LAK run on BiSe (Fm-3m, no. 225) finished: volume = 31 Å³/atom [measured: volume 26.87 Å³/atom (diffraction)]
r2SCAN run on CuLaTe2 (R-3m, no. 166) finished: volume = 29 Å³/atom
SevenNet-l3i5+D3(BJ) (machine-learned potential) run on c-In2O3 finished: volume = 13 Å³/atom [measured: volume 12.94 Å³/atom (diffraction)]
MACE-MPA-0 (machine-learned potential) run on AgAlAs2P2 (C2, no. 5) finished: volume = 22 Å³/atom
PBE run on Li2Sn2C3 (R3m), +1.6% biaxial strain in the (0001) plane finished: volume = 15 Å³/atom
PET-OMAD-S (machine-learned potential) run on ordered Ta0.5Nb0.5N (Pc, no. 7) finished: volume = 11 Å³/atom
GFN1-xTB (tight binding) run on ordered AlP0.5As0.5 (P3m1, no. 156) finished: volume = 21 Å³/atom
PBE run on ordered Ga0.75Al0.25As (P3m1, no. 156), under an applied pressure of 4 GPa finished: volume = 23 Å³/atom
PBEsol run on double perovskite AgCs2F6In finished: volume = 18 Å³/atom
PET-OMat-S (machine-learned potential) run on B27 SiTi, under an applied pressure of 7.5 GPa finished: volume = 14 Å³/atom
PET-OMAD-S (machine-learned potential) run on ordered Cd0.5Zn0.5Se0.75Te0.25 (Pm, no. 6) finished: volume = 27 Å³/atom
CHGNet 0.3.0 (machine-learned potential) run on ThB12 (Fm-3m), +1.2% biaxial strain in the (111) plane finished: volume = 9 Å³/atom
LDA run on PbS2Sn (R-3m, no. 166) finished: volume = 24 Å³/atom
PBE run on SrPbNb2O6 (P4/mmm), -2% uniaxial strain along [001] finished: volume = 13 Å³/atom
PET-OMat-S (machine-learned potential) run on BiInN4Sc2 (P4/mmm, no. 123), under biaxial strain of -1% in the (001) plane finished: volume = 13 Å³/atom
PBE+D3(BJ) run on InGaSeTe (R3m), -1% biaxial strain in the (0001) plane finished: volume = 29 Å³/atom
SevenNet-l3i5 (machine-learned potential) run on Pd2Ni2GeSi3 (Pm), +1% biaxial strain in the (001) plane finished: volume = 14 Å³/atom
r2SCAN+rVV10 run on CdI2-type RhTe2, under biaxial strain of -1.2% in the (0001) plane finished: volume = 24 Å³/atom [measured: unstrained RhTe2 (Pa-3): volume 22.27 Å³/atom (diffraction)]
PBEsol run on Cu2InGaO4 (P-3m1), -1.2% uniaxial strain along [1-100] finished: volume = 12 Å³/atom
EAM (force field) run on PdPt4 (C2/m, no. 12) finished: volume = 15 Å³/atom
rev-vdW-DF2 run on 1T-PtSe2 (P-3m1), -2% biaxial strain in the (0001) plane finished: volume = 21 Å³/atom [measured: unstrained PtSe2 (P-3m1): volume 20.18 Å³/atom (diffraction)]
MACE-MPA-0 (machine-learned potential) run on Al2O6SrZr (P4/mmm, no. 123), under an applied pressure of 6 GPa finished: volume = 10 Å³/atom
r2SCAN run on NaLiY2S4 (P1), Cm order finished: volume = 21 Å³/atom
PBEsol run on AsIn (P4/mmm, no. 123) finished: volume = 23 Å³/atom [measured: AsIn (F-43m): volume 27.79 Å³/atom (diffraction)]